First-principles data

Calculations on Ca2CoAg (space group P4/mmm) with LAK yield a magnetic moment per atom of 0.14 Bohr magnetons per atom. With PBE+U, we obtain for AgCo₇O₈ (space group R3̄m) a magnetic moment per atom of 0.00 Bohr magnetons per atom. With LDA, we obtain for Co₂P₂Sr (space group I4/mmm) (uniaxial ε_[001] = +1.6%, ε_⊥ = 0) a magnetic moment per atom of 0.00 Bohr magnetons per atom. With r²SCAN, we obtain for hcp Co (space group P63/mmc) a magnetic moment per atom of 1.74 Bohr magnetons per atom. As measured, it has a saturation moment per atom of 1.71 μB (hexagonal, low temperature). Calculations on As₂CaCoNi (space group I4̄m2) ((110) plane strained biaxially by -2%) with GGA-PBEsol yield a magnetic moment per atom of 0.15 Bohr magnetons per atom. Calculations on F₇GaNa₂Ni (space group Imma) with r²SCAN yield a magnetic moment per atom of 0.00 Bohr magnetons per atom. Calculations on CrMnS₂ (space group Imm2) with LDA yield a magnetic moment per atom of 1.67 Bohr magnetons per atom. Calculations on CdNiO₂ (space group Pmmm) with GGA-PBEsol yield a magnetic moment per atom of 0.00 Bohr magnetons per atom. Calculations on Co₂InSn (space group P2₁) (under an applied pressure of 4 GPa) with WC yield a magnetic moment per atom of 0.28 Bohr magnetons per atom. Calculations on BaCr₂O₁₀P₂ (space group Fddd) with r²SCAN yield a magnetic moment per atom of 0.27 Bohr magnetons per atom. Calculations on Fe₂LaO₆Sb (space group R32) with GGA-PBE yield a magnetic moment per atom of 0.64 Bohr magnetons per atom. Calculations on Fe₃Sn (space group Fm3̄m) (FM state) with GGA-PBEsol yield a magnetic moment per atom of 1.55 Bohr magnetons per atom. As measured, Fe3Sn (P63/mmc) has a saturation moment per atom of 1.7 μB (single crystal, 2 K, SQUID magnetometry). Calculations on F₈KLuMn₂ (space group I422) with r²SCAN yield a magnetic moment per atom of 0.00 Bohr magnetons per atom. Calculations on B₂Fe₄La₂Mn₁₃ (space group C2/m) with GGA-PBE yield a magnetic moment per atom of 0.28 Bohr magnetons per atom. Calculations on FeNi₂Pt (space group Pmmm) with GGA-PBEsol yield a magnetic moment per atom of 1.07 Bohr magnetons per atom. Calculations on Ge₄Ta₂TiV (space group P2/m) with GGA-PBE yield a magnetic moment per atom of 0.10 Bohr magnetons per atom.